DFT-PBE run on Zr4Hf2C3N3 (C2/m, no. 12), under biaxial strain of -2.4% in the (100) plane finished: a-axis lattice constant = 10.48 Å, b = 4.518 Å, unit-cell edge length c = 6.406 Å, theoretical density = 9.201 g/cm³, mean nearest-neighbour (NN) spacing = 2.256 Å, shortest Zr–X distance (X in the first shell) = 2.259 Å
DFT-PBEsol run on PtFe3 (P4/mmm) finished: theoretical density = 12.17 g/cm³, mean nearest-neighbour (NN) spacing = 2.482 Å, a-axis lattice constant = 2.871 Å, unit-cell edge length c = 6.002 Å, average Pt-site bond length (8 nearest neighbors) = 2.617 Å
DFT-PBEsol run on CdSn2Te3 (P-3m1, no. 164) (remark: doubtful) finished: N(E) within ~0.2 eV of EF = 0.100 states/eV per atom
vdW-DF-C09 run on cubic perovskite potassium niobate (remark: doubtful) finished: reciprocal of the direction-averaged inverse hole effective mass = 1.422 m₀
DFT (r2SCAN) run on MgMnSi2O6 (C2/c) finished: net magnetization = 0.00 μ_B/atom
DFT-PBE run on Na6GeO (P-6m2) finished: N(E) within ~0.2 eV of EF = 0.337 states/eV per atom
DFT-PBEsol run on Ta2Cl (C2/m, no. 12) finished: B0 = 127 GPa
PET-MAD-S 1.6 (machine-learned potential) run on CuLiHBr (R3m, no. 160) finished: softest optical mode frequency at q = 0 (negative if unstable) = 114.2 cm-1
hybrid DFT (HSE06) run on zinc telluride, under biaxial strain of +0.8% in the (001) plane finished: calculated minimum vertical band gap = 1.890 eV; vs experiment: unstrained ZnTe (F-43m): band gap = 2.26 eV (298 K)
DFT-PBEsol run on TaScSbP (P-6m2, no. 187), P-6m2 ordering, 5% unlike pairs finished: theoretical density = 8.033 g/cm³, mean nearest-neighbour (NN) spacing = 2.609 Å, a-axis lattice constant = 3.726 Å, unit-cell edge length c = 26.04 Å
DFT-PBEsol run on FeCoBaAs2 (I-4m2, no. 119), under biaxial strain of +1% in the (001) plane finished: a-axis lattice constant = 3.903 Å, unit-cell edge length c = 12.56 Å, theoretical density = 6.979 g/cm³, mean nearest-neighbour (NN) spacing = 2.517 Å, shortest Ba–X distance (X in the first shell) = 3.355 Å, maximum distance from Ba to its first-shell neighbors = 3.903 Å
AM05 run on L12 yttrium trialuminide finished: formation energy per atom = -0.44 eV/atom; vs experiment: YAl3 (P63/mmc): formation enthalpy = -186 kJ/mol, or -0.481 eV per atom (give or take 0.019, at 298 K, by high-temperature Calvet calorimetry)
PET-OMat-S (machine-learned potential) run on Co3Fe (C2/m, no. 12) finished: B0 = 176 GPa
Stillinger-Weber (force field) run on Hg5S4Te (I-4m2, no. 119), under biaxial strain of +1% in the (100) plane finished: V/N = 26.8 Å^3/atom
RPBE run on AgCoCuBi (P3m1) (remark: doubtful: it includes the strain energy of another functional's geometry) finished: formation energy per atom = 0.57 eV/atom
DFT-PBE run on dicobalt silicide (Fm-3m, no. 225), magnetic moments reversed on every other (111) plane finished: theoretical density = 6.625 g/cm³, mean nearest-neighbour (NN) spacing = 2.282 Å; vs experiment: Co2Si (C37, Pnma): density = 7.28 g/cm³
DFT-PBEsol run on GaY5N6 (P-6m2, no. 187) finished: softest optical mode frequency at q = 0 (negative if unstable) = 13.37 cm-1
CHGNet 0.3.0 (machine-learned potential) run on HfGe2SiO8 (P3, no. 143), under biaxial strain of +1.2% in the (0001) plane finished: E(ε) − E(0) = 0.683 meV atom⁻¹, mean in-plane stress σ∥ (positive = tensile) = 0.443 GPa
HSE03 run on TaLaCl8 (P2, no. 3) finished: calculated minimum vertical band gap = 3.004 eV
DFT-PBEsol run on NiPtCo (Imm2, no. 44), +1.5% [100] uniaxial strain finished: net magnetization = 0.94 μ_B/atom
DFT (LDA) run on NiPtMo (Imm2, no. 44) finished: aggregate shear-wave velocity VS = 3.000 km/s, ΘD (elastic) = 422.7 K
hybrid DFT (HSE06) run on Si4N4Cl3Br, atomically thin sheet finished: calculated band gap = 4.10 eV
DFT (LDA) run on Zn3Hg2MgSe6 (P31m, no. 157) finished: conduction-band effective mass = 0.06 m₀
DFT (r2SCAN) run on MoTi2CN2 (Imm2, no. 44) finished: calculated band gap = 0.00 eV
PET-MAD-S 1.6 (machine-learned potential) run on gallium arsenide finished: V/N = 22.8 Å^3/atom; vs experiment: volume = 22.59 Å³/atom (diffraction)
DFT-PBEsol run on Al3Cr (Pm-3m, no. 221), lattice fixed to that of CrIr3 finished: net magnetization = 0.59 μ_B/atom
PBE0@PBE run on 8H-SiC (P63mc) finished: calculated minimum vertical band gap = 4.521 eV; vs experiment: SiC (3C, F-43m): smallest direct gap = 6.0 eV (298 K)
DFT-PBEsol run on L10 AuNi, ferromagnetic order finished: maximum site-projected spin moment = 0.314 μ_B
hybrid DFT (HSE06) run on Al6PAs3Sb2 (Pmm2, no. 25) finished: calculated minimum vertical band gap = 1.516 eV
GLLB-SC run on GeSb2STe3, atomically thin sheet, +3% in-plane uniaxial strain perpendicular to the shortest lattice vector, other dimensions fixed (remark: doubtful: the k-points may have missed a band edge, or a crossing of bands) finished: reciprocal of the direction-averaged inverse hole effective mass = 0.357 m₀
PET-OMAD-S (machine-learned potential) run on anatase TiO2 (I41/amd), -2.4% biaxial strain in the (001) plane finished: V/N = 11.2 Å^3/atom; vs experiment: unstrained TiO2 (I41/amd): volume = 11.35 Å³/atom (298 K, diffraction)
DFT-PBE run on lithium fluoride finished: formation energy per atom = -3.07 eV/atom; vs experiment: formation enthalpy = -146.3 kcal/mol (rock-salt)